Q: What does PBE give for tetragonal ordered In₀.₅Ga₀.₅N (P4̄m2) ((110) biaxial strain, ε = +1%)?
A: The volume is 14 Å³ per atom.

Q: What does PET-OMAD-S (machine-learned potential) give for chalcopyrite AgInTe₂?
A: The volume is 33 Å³ per atom.
When it is measured, the volume is 33.02 Å³/atom (diffraction).